Calculated properties

rhombohedral SnInCu in R-3m by PBEsol -> calculated band gap 0.0 eV
cubic ReRb3H6 in Fm-3m by PBEsol -> calculated band gap 0.0 eV
tetragonal Au3Ni in I4/mmm by EAM (force field) -> volume 16 Å³/atom
tetragonal Pd3MnTi4 in P4/mmm by r2SCAN -> formation energy -0.5 eV/atom
orthorhombic ordered Ti0.75Hf0.25C in Cmmm, -1% (001) biaxial strain by PBEsol -> volume 10 Å³/atom
CsCl-type strontium selenide by GLLB-SC -> mean electron effective mass 0.42 m_e
orthorhombic Zr2CaBaO6 in Amm2 by SevenNet-l3i5 (machine-learned potential) (remark: without LO-TO splitting) -> highest zone-center phonon frequency 738 cm-1
monoclinic Ta2Hf2C3 in C2/m by r2SCAN -> formation energy -0.9 eV/atom
orthorhombic Cu2BaSe2, +1.2% (001) biaxial strain by r2SCAN -> volume 22 Å³/atom; vs observed: unstrained Cu2BaSe2 (Pnma): volume = 21.75 Å³/atom (diffraction)
Hf4TeS in P-6m2, P-6m2 order with 0% unlike pairs by r2SCAN -> density of states within about 0.4 eV of the Fermi level 0.385 states/eV per atom
orthorhombic Al4CO4 (aluminum tetraoxycarbide) in Cmc2_1 by LAK (remark: doubtful) -> hole mass (harmonic mean over directions) 5.443 m_e
Pb4ZnSeTe4 in R3m by SevenNet-l3i5 (machine-learned potential) (remark: without LO-TO splitting) -> highest zone-center phonon frequency 167 cm-1
ε-iron monosilicide by LDA -> onset of strong absorption (10 per μm) 0.239 eV
C5H8O3S2 in P21/c, at 2 GPa by r2SCAN+D3(BJ) (remark: doubtful: two programs disagree under rVV10) -> hole mass (harmonic mean over directions) 3.513 m_e
tetragonal ordered BaTe0.5Se0.5 in P4/mmm by r2SCAN -> calculated band gap 1.3 eV
monoclinic Co7K4O16 in P2_1 by PET-OMat-S (machine-learned potential) (remark: without LO-TO splitting) -> highest zone-center phonon frequency 619 cm-1